{"compound": "Ba2Fe(BO3)2", "space_group": "P-1", "method": "r²SCAN+U", "formation energy [eV/atom]": -2.8}
{"compound": "Y2Ni3RuSi4", "space_group": "P-4m2, no. 115", "method": "r²SCAN", "resistivity times mean free path along worst axis [×10⁻¹⁶ Ω m²]": 56.0}
{"compound": "Ag2PbNpI8", "space_group": "P-1", "method": "r²SCAN+U", "energy above hull [meV/atom]": 34, "density [g/cm³]": 5.51}
{"compound": "BaHo2NiO5", "space_group": "Immm, no. 71", "method": "r²SCAN+U", "electron mass (along c) [m_e]": 0.56, "electron mass (along a) [m_e]": 0.86, "electron mass (along b) [m_e]": 0.98}
{"compound": "Cs2LiRuI6", "space_group": "P-3m1", "method": "r²SCAN+rVV10", "distance to the next valence band of its spin [eV]": 0.00}
{"compound": "Au5In2Sn2", "space_group": "C2/m, no. 12", "method": "r²SCAN", "volume [Å³/atom]": 21}
{"compound": "BaCu4S3", "space_group": "Cmcm", "method": "r²SCAN", "field gradient Vzz (Ba) [×10²¹ V/m²]": -6.24, "field gradient's asymmetry (Ba)": 0.56, "quadrupole coupling size (Ba) [MHz]": 35.6, "highest NQR line (Ba) [MHz]": 18.7}
{"compound": "TiFeRhAl", "space_group": "F-43m, no. 216", "method": "r²SCAN", "electrons per atom (filled shells, Al 3p)": 2.4, "band centre from the valence band top (filled shells, Al 3p) [eV]": -3.49}
{"compound": "orthorhombic manganese monophosphide", "space_group": "Pnma, no. 62", "method": "r²SCAN", "largest spin moment within a sphere [μB]": 2.25, "best other order less best altermagnet [meV per magnetic atom]": -111, "observed": "ordered moment 1.3 μB (for Mn)"}
{"compound": "Cs2HfCl2F4", "space_group": "C2/m, no. 12", "method": "r²SCAN+rVV10 shifted to the HSE06 gap", "refractive index at 589 nm (at 26° from c)": 1.58, "refractive index at 589 nm (along b)": 1.60, "refractive index at 589 nm (at 23° from a)": 1.66}
{"compound": "HfV4Mo", "space_group": "F-43m, no. 216", "method": "r²SCAN", "site moments (V) [μB]": 0.06, "site moments (Mo) [μB]": -0.03}
{"compound": "NaPbZnCl5", "space_group": "C2/c, no. 15", "method": "r²SCAN+rVV10", "band centre from the valence band top (filled shells, Cl 3p) [eV]": -1.33}
{"compound": "YRh2In", "space_group": "Fm-3m", "method": "r²SCAN", "shear modulus [GPa]": 59.1, "Young's modulus [GPa]": 156, "Poisson ratio": 0.32, "density [g/cm³]": 9.47, "hydrostatic bulk modulus [GPa]": 142, "universal anisotropy index": 0.09}
{"compound": "Sc3Pd2Ga9", "space_group": "Immm", "method": "r²SCAN", "width of hyperbolic range [eV]": 0.00, "mean interband ε2 from 800 to 2500 nm": 38}
{"compound": "Mn2Pd3Pt3", "space_group": "Pmmm, no. 47", "method": "r²SCAN", "shear modulus [GPa]": 68.4, "Young's modulus [GPa]": 183, "Poisson ratio": 0.34, "density [g/cm³]": 14.1, "hydrostatic bulk modulus [GPa]": 190, "universal anisotropy index": 0.69}
{"compound": "K2CaGeCl6", "space_group": "R3, no. 146", "method": "r²SCAN+rVV10", "nearest neighbours (Ge–Cl) [Å]": 2.65, "nearest neighbours (Ca–Cl) [Å]": 2.69, "nearest neighbours (K–Cl) [Å]": 3.09}